DFT results

With PBEsol, we obtain for Mn₂RuPtAs₂ (No. 31) a net magnetic moment μ of 1.1 μB/atom.
With EAM (force field), we obtain for L10 CoPt (P4/mmm) an atomic volume of 13 Å^3/atom. In the lab, it shows a volume of 13.34 Å³/atom (diffraction).
With PBEsol, we obtain for Hf₂NTe (No. 25) a DOS within ~0.2 eV of EF of 0.485 states/eV per atom and a ⟨vF⟩ of 3.626 10⁵ m/s.
With PET-OMat-S (machine-learned potential), we obtain for hexagonal close-packed Cs a structural energy difference ΔE relative to the bcc phase of -5.80 meV atom⁻¹.